| Crystal | Space group | Case | Method | Remark | Result | expt. |
|---|---|---|---|---|---|---|
| Mn3FeTe4 | P-3m1 | (10-10) surface, 10.6 Å film | optB88-vdW | - | density of states within about 0.2 eV of the Fermi level 0.788 states/eV per atom; spin polarisation near the Fermi level -8.79 %; largest spin moment on one atom 3.787 μB | - |
| Ba2 La1 O6 Ta1 | #12 | (010) surface, 9.1 Å thin film | DFT-PBEsol | - | surface energy 1.19 J/m2 | - |
| FeSi-type RuSi | #198 | Va_{Ru}⁰ center, 32-atom host supercell, Si-rich regime | DFT-PBE | - | defect formation energy 0.31 eV | - |
| Mg1 Pb2 | #187 | Au_{Mg} center, x_Au = 12.5% | DFT-PBEsol | - | lattice constant a 3.455 Å; lattice constant c 15.78 Å; mean distance from the doped site to its 12 nearest neighbours 3.355 Å; change in volume per atom -0.667 % | - |
| Br3 Cl3 Cs1 Pt1 Rb1 | #160 | - | DFT-PBE | - | shear modulus (Hill average) 4.89 GPa; Young's modulus (Hill average) 12.41 GPa; elastic constant C11 15.94 GPa; elastic constant C12 5.70 GPa; elastic constant C13 5.30 GPa; elastic constant C33 16.33 GPa | - |
| Ga1 In1 Li2 O4 | #164 | - | PBE+D3 | - | mean electron mass 0.32 m_e | - |
| Al1 La1 Ni1 Sb1 | #31 | (100) surface, 4.2 Å thin film | SevenNet-l3i5 (machine-learned potential) | - | surface energy 0.64 J/m2 | - |
| Ir2 La1 Si2 | #139 | - | DFT-r2SCAN | doubtful: it includes the strain energy of another functional's geometry | energy of formation -1.14 eV/atom | - |
| ordered CdS₀.₆Se₀.₄ | #160 | - | DFT-PBE | - | volume 27.5 Å³/atom | - |
| scotlandite (PbSO₃) | - | (010) surface, 8.0 Å thin film | DFT-PBEsol | - | electron affinity 3.46 eV | - |
| Co | Fm-3m | (111) surface, 12.2 Å film | optB88-vdW | - | density of states within about 0.2 eV of the Fermi level 1.004 states/eV per atom; spin polarisation near the Fermi level -69.44 %; largest spin moment on one atom 1.693 μB | - |
| L10 NiFe | P4/mmm | - | DFT-PBEsol | - | net moment 1.57 μB/atom | Fe0.5Ni0.5 (alloy, Fm-3m): saturation moment per atom = 1.56 μB (single crystal, 300 K, disordered, volume magnetization) |
| Mg5ZnO6 | C2/m | neutral Mg vacancy (site 1 of 3), 24-atom cell, from the pure elements | MACE-MPA-0 (machine-learned potential) | - | defect formation energy 7.14 eV | - |
| Eu1 Os4 Sb12 | #204 | Va_{Sb}⁰ center, 34-atom simulation cell | DFT-PBE | doubtful | density of states within about 0.4 eV of the Fermi level 0.486 states/eV per atom; spin polarisation near the Fermi level 35.91 % | - |
| Li1 Sb1 Zn1 | #59 | Ge_{Sb} center, 25% Ge doping, +0.5% biaxial strain in the (100) plane | DFT-PBE | - | lattice constant a 4.169 Å; lattice constant b 4.329 Å; lattice constant c 6.815 Å; mean distance from the doped site to its 9 nearest neighbours 2.821 Å; change in volume per atom -3.368 % | - |
| Al3 B1 P4 | #8 | (010) surface, 3.7 Å thin film | DFT-PBE | - | mean distance to the nearest neighbour 2.107 Å; distance between the film's outermost nuclei 3.392 Å; shortest distance between two atoms 1.898 Å | - |
| Nb1 Sn2 | #70 | - | DFT-PBEsol | - | lattice constant a 5.626 Å; lattice constant b 9.812 Å; lattice constant c 19.06 Å | a = 5.648, b = 9.86, c = 19.127 Å (diffraction, on the paper's own axes) |
| perovskite BaSnO₃ | - | In_{Sn} center, substituted fraction x = 1/8 | DFT-PBE | doubtful | substitution energy 1.83 eV | - |
| C1 Nb3 P2 | #155 | Oᵢ⁰ center, 24-atom simulation cell | DFT-PBEsol | - | largest shift of a host atom 0.657 Å | - |
| Au1 Ge2 | #225 | (311) surface, 9.3 Å thin film | MS2 | - | calculated band gap 0.00 eV | - |
| O4 Ta1 W1 | #65 | (100) surface, 10.5 Å thin film | DFT-PBEsol | - | mean distance to the nearest neighbour 1.969 Å; distance between the film's outermost nuclei 9.807 Å; shortest distance between two atoms 1.873 Å | - |
| Hf2 O8 Si1 Sn1 | #6 | - | DFT-PBEsol | - | mean electron mass 0.43 m_e | - |
| Ga1 In1 S1 Se1 | - | nanosheet | DFT-PBEsol | doubtful | electron affinity 4.46 eV | - |
| Ge2 Pb1 Si1 | #31 | (100) surface, 10.5 Å thin film | r2SCAN+SOC | - | work function 4.70 eV | - |